When ordered In0.25Ga0.5Al0.25Sb in I-4, tetragonal is calculated with DFT (r2SCAN), the C13 is 37.16 GPa, the C33 is 79.20 GPa, the C44 is 38.61 GPa, the νH is 0.252, the HV (empirical estimate) is 4.616 GPa and the vL (polycrystal) is 4.202 km/s.

We ran DFT-PBE on LaMnPd in Pnma and found that its formation energy is -0.3 eV/atom.

In experiments on unstrained HfO2 (P21/c), the volume is 11.53 Å³/atom (diffraction). When cotunnite hafnium dioxide in Pnma, orthorhombic (under uniaxial strain of +1% in the [010] direction) is calculated with PET-MAD-S 1.6 (machine-learned potential), the mean atomic volume is 10 Å^3/atom.

We ran DFT-PBEsol on Nb2Ir5Al in Pmmm, orthorhombic and found that its mean atomic volume is 15 Å^3/atom.

We ran DFT (r2SCAN) on Ba3V2O7 in I4/mmm, tetragonal ((110)-layered antiferromagnetic order) and found that its volumetric mass density is 6.312 g cm⁻³ and its average distance from each atom to its closest neighbor is 2.157 angstrom.

We ran DFT-PBEsol on Li2SnGeSe4 in Cm (on the lattice of Li2SnGeS4) and found that its harmonic average of the effective mass of holes over crystal directions is 0.265 m_e.

When CaPt2ZnGe in P4/nmm, tetragonal (same cell size and shape as CaPt2ZnSi) is calculated with hybrid DFT (HSE06), the computed band gap Eg is 0.0 eV.

We ran MACE-MPA-0 (machine-learned potential) on PtBi2SnO6 in R3, rhombohedral and found that its formation energy is -1.1 eV/atom.

We ran MGGAC on CMn2 in C2/m (spins up-down-up-down) and found that its magnetic moment is 0.0 Bohr magnetons per atom.

When Ba2Mg4CoPt in Pm, monoclinic is calculated with PBEsol+DMFT, the largest screened d-shell local moment in the paramagnetic phase is 0.731 μ_B, the largest instantaneous d-electron local moment is 1.384 μ_B and the mass enhancement m*/m is 1.542.

When Fe3Ni4 in R3, rhombohedral is calculated with EAM (force field), the G_VRH is 57.88 GPa, the polycrystalline Young's modulus (Hill) is 153.2 GPa, the C11 is 263.0 GPa, the C12 is 101.6 GPa, the C13 is 71.16 GPa and the C33 is 291.7 GPa.

We ran DFT-PBEsol on tetragonal barium titanium oxide (under uniaxial strain of +2.4% in the [110] direction, other dimensions fixed) and found that its average distance from each atom to its closest neighbor is 2.099 angstrom and its shortest Ti nearest-neighbour distance is 1.843 angstrom.

When Ni2Rh2Al5Si3 in Fmm2, orthorhombic is calculated with DFT-PBEsol, the mean atomic volume is 15 Å^3/atom.

When a sheet of SnSSe is calculated with DFT-PBEsol (remark: doubtful), the EA is 5.4 eV.

We ran DFT-PBEsol on BaCa2CuSnSiO8 in P3, trigonal and found that its average DOS within approximately ±0.4 eV of the Fermi level is 0.200 states/eV per atom, its DOS spin polarization near EF is -91.18 % and its maximum local spin moment is 0.644 μ_B.

When Ge13SiC2 in Cm (-3% uniaxial strain along [001]) is calculated with DFT-PBEsol, the total energy per atom referenced to zero strain is 7.886 meV atom⁻¹ and the longitudinal stress in uniaxial tension (+) or compression (−) is -4.258 GPa.

We ran rVV10 on C26H17F2NO4 in P-1, triclinic (remark: without LO-TO splitting) and found that its highest Γ-point phonon frequency is 3148 1/cm.

When MnNiS2 in P-4m2, tetragonal is calculated with r²SCAN+rVV10, the mean atomic volume is 16 Å^3/atom.

We ran DFT-PBEsol on AgIn4 in R-3m, rhombohedral and found that its mean atomic volume is 23 Å^3/atom.

When RbYS2 in R-3m, rhombohedral (shear strain of +2.4% between the [11-20] and [0001] directions) is calculated with DFT (r2SCAN), the total energy per atom referenced to zero strain is 1.376 meV atom⁻¹ and the shear component of the stress tensor is 0.669 GPa.

When Ir12Co2Ni in I4/m (+1.6% biaxial strain in the (001) plane) is calculated with PBEsol+DMFT, the largest screened d-shell local moment in the paramagnetic phase is 0.559 μ_B, the largest instantaneous d-electron local moment is 1.585 μ_B and the mass enhancement m*/m is 1.278.

We ran rVV10 on C8H6S2 in P21/c, monoclinic and found that its computed band gap Eg is 2.4 eV.

When Ti2RuNi2Al5 in P4/mmm is calculated with DFT (r2SCAN), the mean atomic volume is 14 Å^3/atom.

When NiV2Se6 in C2/m, monoclinic is calculated with rVV10, the lowest zone-center optical phonon frequency (negative if imaginary) is 63.04 1/cm.